Simulation summary

Crystal	Space group	System	measured	Theory	Remark	Result
ilmenite AgSbO$_{3}$	-	-	-	r²SCAN with the gap of HSE06, with independent particles	-	film k at 365 nm 0.12; film refractive index at 365 nm 2.13
Ca2 In8 Pt1	P4/mmm	-	-	DFT (r2SCAN)	-	mass density 7.39 g/cm^3; energy relative to competing phases 19 meV atom⁻¹; cohesive energy 3.11 eV atom⁻¹; DOS(E$_{F}$) 0.35 per eV per atom
Ca1 Cu2 In1	Pmma	-	-	r²SCAN, from the optical spectrum	-	Drude plasma energy ħω_p 5.41 eV
Ba2 P2 Se6	P2$_{1}$/c	(10$\bar{2}$) face	-	DFT (r2SCAN)	-	surface formation energy 0.3 J/m2
Au2 Cs1 Cu1 S2	C2/m	-	-	r²SCAN+rVV10	-	magnetic moment per atom 0.0 Bohr magnetons per atom
Ge1 Hf1 V1	I4/mmm	-	-	DFT (r2SCAN)	-	magnetic moment per atom 0.0 Bohr magnetons per atom
TcZnSn4	I4/mcm	-	-	DFT (r2SCAN)	-	calculated band gap 0.0 eV
Ti2VMo2	I4mm	-	-	DFT (r2SCAN)	-	largest atom-resolved magnetic moment 0.98 μ_B; volume magnetization μ$_{0M}$ 0.00 T; magnitude of the spin polarization at the Fermi level 0.00 %; magnetic energy difference ΔE = E$_{other}$ − E$_{FM}$ (lowest-energy other order) -30.3 meV per magnetic atom
Cd2 Hg1 Mg1 Se4	I$\bar{4}$2m	-	-	r²SCAN+rVV10	-	magnetic moment per atom 0.0 Bohr magnetons per atom
B3 AlSb	-	-	-	TASK	-	excess of the minimum direct energy gap over E$_{g}$ (DFT, TASK functional) 0.95 eV
Nb1 O4 Ta1	C2/m	(010) face	-	DFT (r2SCAN)	-	surface formation energy 1.1 J/m2
N2 Sc1 Zr1	P4/mmm	-	-	DFT (r2SCAN)	-	shear modulus 180 GPa; tensile modulus 432 GPa
Ag10 Al2 Ca1	Immm	(101) face	-	DFT (r2SCAN)	-	surface formation energy 1.0 J/m2
PbIn2Te4	Cccm	(021) surface	-	r²SCAN+rVV10	-	surface formation energy 0.3 J/m2
Ba2 Ge5 O18 Si3	P$\bar{6}$	-	-	DFT (r2SCAN)	-	bulk elastic modulus 125 GPa
CuPt-ordered InGaP$_{2}$	-	-	-	HSEsol	-	magnetic moment per atom 0.0 Bohr magnetons per atom
Al1 H2 K1	Cmcm	-	-	DFT (r2SCAN)	-	bulk elastic modulus 20 GPa
ScZr2N3	I4/mmm	(110) surface	-	DFT (r2SCAN)	-	workfunction 2.0 eV
O1 Zr3	R$\bar{3}$c	-	-	DFT (r2SCAN)	-	bulk elastic modulus 139 GPa
Ca2AsCl	R-3m	(0001) surface	-	r²SCAN+rVV10	may be polar	surface formation energy 0.9 J/m2
Sc2O	R-3m	-	-	r²SCAN+rVV10	-	magnetic moment per atom 0.0 Bohr magnetons per atom
TiRhAl5	P4/mmm	-	-	DFT (r2SCAN)	-	mass density 4.25 g/cm^3; energy relative to competing phases 23 meV atom⁻¹; cohesive energy 4.62 eV atom⁻¹; DOS(E$_{F}$) 0.36 per eV per atom
Cu1 Ga1 Te4 Zn2	I$\bar{4}$2m	-	-	AMSET without the carriers' screening of phonons (r²SCAN's bands fitted to HSE06's, with spin-orbit coupling)	-	AMSET hole drift mobility at T = 600 K 63 cm2/V·s; maximum p-type power factor at 600 K from AMSET 20.2 μW/(cm K²); Seebeck coefficient calculated with AMSET at 600 K and a hole concentration of 10¹⁹ cm⁻³ 354 μV/K; figure of merit zT at 600 K and optimal hole doping, using an assumed value of κ$_{l}$ 0.73; AMSET hole mobility along the second-best axis at 600 K 61 cm2/V·s; hole POP scattering rate at 600 K (undoped crystal) 54.9 per ps
Zn2Mn2Nb2O9	P-3c1	-	-	hybrid DFT (HSE06)	without scattering by spins	κ$_{L}$ along a at 300 K (HSE06, BTE) 2.00 W/(m·K); κ$_{L}$ along b at 300 K (BTE, HSE06) 2.00 W/(m·K); c-axis κ$_{l}$ at T = 300 K obtained by solving the BTE at the HSE06 level 2.34 W/(m·K); average isotopically pure lattice thermal conductivity at 300 K (BTE, HSE06) 2.14 W/(m·K); highest principal lattice thermal conductivity at 300 K from the Peierls–Boltzmann equation with the HSE06 hybrid functional 2.34 W/(m·K)
Ru2GeP	P21/m	(011) surface	-	DFT (r2SCAN)	-	workfunction 4.8 eV
HfS2	P-3m1	-	-	DFT (r2SCAN)	-	volume per atom 24 A^3/atom
O9 Pb2 V3	Cc	-	-	r²SCAN+U	-	largest atom-resolved magnetic moment 0.71 μ_B; volume magnetization μ$_{0M}$ 0.00 T; magnetic energy difference ΔE = E$_{other}$ − E$_{FM}$ (lowest-energy other order) -1 meV per magnetic atom
Na2 O4 Se1	P2$_{1}$/c	-	Na2 O4 Se1 (Fddd): volume = 13.94 Å³/atom (diffraction)	r²SCAN+rVV10	-	volume per atom 12 A^3/atom
D022 VAl$_{3}$	I4/mmm	-	-	DFT (r2SCAN)	-	calculated band gap 0.0 eV
V3O7(OH)	P21/m	-	-	r²SCAN+U	-	bulk elastic modulus 39 GPa
Cl3 Mo1	P6$_{3}$/mcm	-	-	r²SCAN+U+rVV10	-	largest atom-resolved magnetic moment 2.09 μ_B; volume magnetization μ$_{0M}$ 0.00 T; magnetic energy difference ΔE = E$_{other}$ − E$_{FM}$ (lowest-energy other order) -145 meV per magnetic atom
Mg1 Mo2 O5	Cmcm	-	-	Boltzmann equation in r²SCAN+U	without scattering by spins	maximum-to-minimum directional phonon thermal conductivity ratio at 300 K from r²SCAN+U 1.27; lowest directional κ$_{L}$ at 300 K (r²SCAN+U) 6.06 W/(m·K); orientation-averaged phonon thermal conductivity at T = 300 K from r²SCAN+U Boltzmann transport calculations 6.84 W/(m·K)